First-principles data

As measured, Cs2TlBiF6 (Fm-3m) has a volume of 23.01 Å³/atom (diffraction). r2SCAN gives Cs2TlBiF6 [I4/m] an average volume per atom of 23.0 Å³ per atom. r2SCAN gives Cu<sub>4</sub>Ru<sub>2</sub>Y<sub>9</sub> [P-1, No. 2] an average volume per atom of 23.7 Å³ per atom. Experiment gives YTe (Fm-3m) a volume of 28.30 Å³/atom (diffraction). r2SCAN+rVV10 gives NaCl-type YTe an average volume per atom of 28.9 Å³ per atom. r2SCAN+rVV10 gives AlGaY [P-6m2, No. 187] an average volume per atom of 21.2 Å³ per atom. r2SCAN+rVV10 gives Pd<sub>2</sub>LaSi<sub>2</sub> [I4/mmm, No. 139] an average volume per atom of 18.1 Å³ per atom. r2SCAN+rVV10 predicts that zinc-blende Sn<sub>0.5</sub>Ge<sub>0.5</sub> has an average volume per atom of 28.4 Å³ per atom. r2SCAN predicts that YbZnSi [P63/mmc] has an average volume per atom of 19.4 Å³ per atom. In the lab, CsAsF4 (P21) shows a volume of 21.10 Å³/atom (diffraction). r2SCAN predicts that CsAsF<sub>4</sub> [Cc, No. 9] has an average volume per atom of 20.0 Å³ per atom. r2SCAN+rVV10 predicts that Al<sub>4</sub>Ag [P6<sub>3</sub>/mmc, No. 194] has an average volume per atom of 16.1 Å³ per atom. r2SCAN+rVV10 gives Mn<sub>2</sub>SrP<sub>2</sub> [P-3m1, No. 164] an average volume per atom of 20.9 Å³ per atom. optB86b-vdW gives ZrBrCl<sub>4</sub> [P-1, No. 2] an average volume per atom of 29.4 Å³ per atom. r2SCAN gives BiPdAc [P6<sub>3</sub>mc, No. 186] an average volume per atom of 28.8 Å³ per atom. Measurements on ZnSb2O6 (P42/mnm) find a volume of 11.19 Å³/atom (diffraction). r2SCAN gives ZnSb<sub>2</sub>O<sub>6</sub> [P-31m, No. 162] an average volume per atom of 11.6 Å³ per atom. r2SCAN predicts that Sb<sub>12</sub>B<sub>2</sub>O<sub>21</sub> [P1, No. 1] has an average volume per atom of 17.2 Å³ per atom. r2SCAN+rVV10 gives CdSrCs<sub>2</sub>Br<sub>6</sub> [P2<sub>1</sub>/c, No. 14] an average volume per atom of 36.5 Å³ per atom. r2SCAN predicts that BaAu2H4 [P6/mmm] has an average volume per atom of 15.2 Å³ per atom.